Simulation summary

| Crystal | Symmetry | System | Functional | Result | observed |
|---|---|---|---|---|---|
| half-Heusler FeSbTi | - | Zr_Ti, 1 out of 8 | PBE | lattice constant a 5.998 Å; mean distance from the doped site to its 4 nearest neighbours 2.644 Å; change in volume per atom 1.389 % | - |
| HfNi₂Si₂ | I4/mmm | Bi_Si, 1 out of 10 | PBEsol | lattice constant a 3.767 Å; lattice constant c 9.759 Å; mean distance from the doped site to its 5 nearest neighbours 2.518 Å; change in volume per atom 4.607 % | - |
| Ba₅Si₃ | P4/ncc | - | PBE | lattice constant a 8.512 Å; lattice constant c 16.69 Å | a = 8.465, c = 16.45 Å (298 K, diffraction) |
| AuMo | R3̄m | - | PBE | lattice constant a 4.570 Å; lattice constant c 2.800 Å; density 14.41 g/cm³; mean distance to the nearest neighbour 2.799 Å; mean distance from Mo to its 8 nearest neighbours 2.799 Å; mean distance from Au to its 8 nearest neighbours 2.799 Å | - |
| Al₂AsN | P3m1 | - | r2SCAN | lattice constant a 3.529 Å; lattice constant c 5.902 Å; density 3.726 g/cm³; mean distance to the nearest neighbour 2.046 Å; mean distance from N to its 4 nearest neighbours 2.039 Å | - |
| LaSc2BiO6 | R3 | Zr substituting for Sc (site 2 of 2), 25% Zr | PBEsol | lattice constant a 5.780 Å; lattice constant c 13.87 Å; mean distance from the doped site to its 6 nearest neighbours 2.098 Å; change in volume per atom 0.083 % | - |
| ordered Ge₀.₂₅Si₀.₇₅ | Pmm2 | (100) biaxial strain ε = +1% (a {110} plane of the underlying cubic structure) | PBEsol | lattice constant a 3.873 Å; lattice constant b 3.917 Å; lattice constant c 5.534 Å | - |
| Al₃Co | P4/mmm | Mn_Co, 1 out of 8 | r2SCAN | lattice constant a 2.733 Å; lattice constant c 7.465 Å; mean distance from the doped site to its 12 nearest neighbours 2.592 Å; change in volume per atom 1.106 % | - |